DFT results

InGaTe2 [P-6m2] / HSE06 / calculated minimum direct band gap: 0.950 eV
perovskite-type RbNbO3 [Amm2, orthorhombic], (001) biaxial strain, ε = +2% / PET-MAD-S 1.6 (machine-learned potential) / V/N: 14.3 A^3/atom; vs measured: unstrained RbNbO3 (Amm2): volume 13.63 Å³/atom (300 K, diffraction)
PbSi3C2Ge2 [P3m1, trigonal] / revPBE+D3(BJ) / incompressibility: 83 GPa
BAlN2 [P3m1, trigonal] / r2SCAN / CBM effective mass: 0.49 m₀
SrCaVO4 [I4mm, tetragonal], strained +4.5% in shear between [001] and [110] / PBE / magnetization M: 0.12 μB per atom
GeScSbSe4 [I-4m2, tetragonal], uniaxial [001] strain of +1.2% / PET-OMat-S (machine-learned potential) / V/N: 25.5 A^3/atom
ZrGeSi2O8 [I-4, tetragonal], (001) biaxial strain, ε = +0.75% / PBEsol (remark: doubtful) / orientationally averaged effective hole mass (harmonic average): 1.277 m₀
Zr4TiN5 [R-3m, rhombohedral] / PBEsol / V/N: 11.3 A^3/atom